Calculated properties

According to SevenNet-0+D3(BJ) (machine-learned potential), ZrTiS2Se2 [P3m1] has a volume of 20.9 Å^3/atom.
According to LAK, monoclinic ordered PtGe0.5Si0.5 [Pm, No. 6] has a DOS near E_F (about ±0.4 eV) of 0.187 states/eV per atom.
According to PBE, Ga4Se3Te3 [C2] (remark: doubtful: it includes the strain energy of another functional's geometry) has a formation enthalpy of -0.40 eV per atom.
According to optB88-vdW, tetragonal ordered SrZr0.5Ti0.5O3 [I4/m, No. 87] has a computed smallest direct gap of 2.623 eV.
At the PBEsol level, rhombohedral CdPtF6 [R-3, No. 148] shows a ρ of 6.352 g/cm³, a mean nearest-neighbour distance of 1.975 angstrom, an a of 5.124 angstrom, a unit-cell edge length c of 14.54 angstrom and a ⟨d_NN⟩ (Cd site, 6-fold coordination) of 2.227 angstrom. When CdPtF6 (R-3) is measured, the density is 6.28 g/cm³ (LiSbF6 type, powder) and a = 5.116 Å (single crystal, X-ray diffraction).
According to LDA, Cd2AsCl [R-3m] has a volume of 22.3 Å^3/atom.
At the PBE level, a sheet of HfZrSiGeTe8 (-1% uniaxial strain along a shortest lattice vector) shows an a of 3.966 angstrom, a unit-cell parameter b of 11.04 angstrom, a mean nearest-neighbour distance of 2.731 angstrom, a thickness between the outermost atoms of 7.442 angstrom, a smallest first-neighbour distance of tellurium of 2.643 angstrom and a longest Te–neighbour distance in the first coordination sphere of 2.993 angstrom.
At the PET-OMAD-S (machine-learned potential) level, VWSi4 [Cmmm] (-1% uniaxial strain along [100]) shows a volume of 12.9 Å^3/atom.